Computed values

We ran RPBE on ilmenite cadmium titanium oxide (R-3) and found that its computed electronic band gap is 3.03 eV. When CdTiO3 (R-3) is measured, the band gap is 3.98 eV (film, 125.07 nm, UV-Vis transmission). When BaZrSi3O9 (P-6c2) is calculated with DFT-HSE06, the computed electronic band gap is 6.40 eV. When Al8Cu3Pt2Co3 (Pmm2) is calculated with DFT (LDA), the computed electronic band gap is 0.00 eV. When HfSiC2 (R3m) is calculated with LDA (VWN), the computed electronic band gap is 1.18 eV. When SnAuCuPd (Pmm2) (-3.6% biaxial strain in (100), no Poisson relaxation) is calculated with DFT-r2SCAN, the computed electronic band gap is 0.00 eV. We ran PBEsol+U on MgZnSeTe (Pmm2) (+1.5% biaxial strain in the (001) plane, other dimensions held) and found that its computed electronic band gap is 1.24 eV. We ran TPSS on MoVN2 (P-6m2) (in the NbMoN2 lattice) and found that its computed electronic band gap is 0.00 eV. When zirconium orthogermanate (C2/m) is calculated with DFT-HSE06, the computed electronic band gap is 5.50 eV. When GeSi6C7 (R3m) is calculated with r²SCAN+rVV10, the computed electronic band gap is 0.00 eV. We ran DFT-HSE06 on stannic oxide (C2/c) and found that its computed electronic band gap is 2.55 eV. In experiments on SnO2 (phase not stated), the band gap is 3.5 eV (before swift heavy ion irradiation). When silicon dioxide (P6422) (-1.6% biaxial strain parallel to (0001)) is calculated with DFT-r2SCAN, the computed electronic band gap is 6.29 eV. Experimentally, unstrained SiO2 (amorphous, fused silica) has a band gap of 9.0 eV (298 K). When AlBNSb (Cm) (uniaxially strained by -2.25% along [010], zero transverse strain) is calculated with LAK, the computed electronic band gap is 0.00 eV. We ran PBE0 on ZnTe (F-43m) and found that its computed electronic band gap is 2.50 eV. Experimentally, it has a band gap of 2.26 eV (298 K). We ran HSE06@PBE on hafnium dioxide (P3121) and found that its computed electronic band gap is 6.03 eV. As measured, HfO2 (monoclinic, P21/c) has a band gap of 6.0 eV (approximate). We ran DFT-HSE06 on Zn3Cd3S5Te (P3m1) and found that its computed electronic band gap is 0.45 eV. When luzonite-type In0.25Ga0.75As is calculated with HSE06@PBE, the computed electronic band gap is 0.79 eV. Experimentally, In0.25Ga0.75As (alloy, F-43m) has a band gap of 1.18 eV (film, strained on GaAs, optical measurement).